First-principles data

Crystal, Space group, System, Method, Remark, Result, experiment
L10 NiZn, P4/mmm, -, PBE, -, volume 12 Å³ per atom, volume = 12.19 Å³/atom (diffraction)
GaAlPAs, P3m1, -0.5% biaxial strain in the (0001) plane, PBEsol, -, calculated smallest direct gap 1.224 eV, -
Hf3Zr, Pmm2, at a pressure of 2 GPa, r2SCAN+SOC, -, density of states within about 0.2 eV of the Fermi level 0.686 states/eV per atom; mean Fermi velocity 3.766 10⁵ m/s, -
GeSiO4, P21/c, uniaxially strained by +2.25% along [001], HSE06@PBE, -, calculated smallest direct gap 4.993 eV, -
Pt, Fm-3m, -1% biaxial strain in the (001) plane, rev-vdW-DF2, -, "density of states within about 0.2 eV of the Fermi level 1.824 states/eV per atom; mean Fermi velocity 4.167 10⁵ m/s; energy relative to the unstrained cell 2.064 meV/atom; mean in-plane stress, positive in tension -2.509 GPa", -
W2TaN3, P-6m2, -, SevenNet-0 (machine-learned potential), -, lowest optical phonon at the zone centre (negative if imaginary) 27.20 cm⁻¹, -
Cd5ZnS2Se4, P3m1, -, PET-OMat-S (machine-learned potential), -, formation energy -0.6 eV per atom, -
Nb2AsP, Imm2, uniaxially strained by +1% along [100], PBE, -, lattice constant a 3.419 Å; lattice constant b 3.420 Å; lattice constant c 11.57 Å; density 7.159 g/cm³; mean distance to the nearest neighbour 2.572 Å; shortest distance from As to its first shell of neighbours 2.619 Å, -
SnGe7, Pmm2, -, GFN1-xTB (tight binding), -, volume 25 Å³ per atom, -
Sr2AuCrO4, P4/mmm, -, PBEsol, not the ground state, largest spin moment on one atom 3.331 μB, -
Si3P4, I-43d, -, PBEsol, doubtful, density of states within about 0.4 eV of the Fermi level 0.282 states/eV per atom, -
YLuO3, R-3c, -, r2SCAN, -, hole mass (harmonic mean over directions) 0.929 m_e, -
ScGaAl2N4, Pm, +5.4% [001]/[010] shear strain, PW91, -, calculated smallest direct gap 3.285 eV, -
Mg2GeSiN4, Pc, -1.5% uniaxial strain along [001], SevenNet-l3i5 (machine-learned potential), -, volume 11 Å³ per atom, -
WC-type NbN, P-6m2, uniaxially strained by +2% along [1-100], PBE, -, lowest optical phonon at the zone centre (negative if imaginary) 499.7 cm⁻¹, -
Sc2O3, R-3c, fixed Y2O3 cell, PBEsol, -, mean distance to the nearest neighbour 2.238 Å; mean distance from the Sc site to its 6 nearest neighbours 2.261 Å, -
Rb4FeSbCl12, P4/mmm, -, PBE, -, volume 31 Å³ per atom, -
BaS, P63/mmc, -, GW (G0W0 from PBEsol), -, calculated smallest direct gap 3.704 eV, "BaS (phase not stated): smallest direct gap = 3.94 eV (2 K, at X)"
SbVSe4, P-6m2, -, LDA, -, magnetic moment 0.1 μB per atom, -
InBN2, P3m1, -, PBE0, -, calculated smallest direct gap 2.623 eV, -
Ruddlesden–Popper Sr3Co2O5Cl2, -, uniaxially strained by +0.75% along [110], PBE+D3(BJ), doubtful, largest spin moment on one atom 1.301 μB, -
Al3Ni2, R-3m, uniaxially strained by +2% along [0001], r2SCAN, -, density of states within about 0.2 eV of the Fermi level 0.624 states/eV per atom, -
PtS2, -, 2D slab, HSE06@PBE, -, calculated band gap 2.7 eV, -
CoAl, Imma, -, optB88-vdW, doubtful: it includes the strain energy of another functional's geometry, formation energy -0.3 eV per atom, "CoAl (Pm-3m): formation enthalpy = -26.4 kcal/mol, or -0.572 eV/atom (298 K)"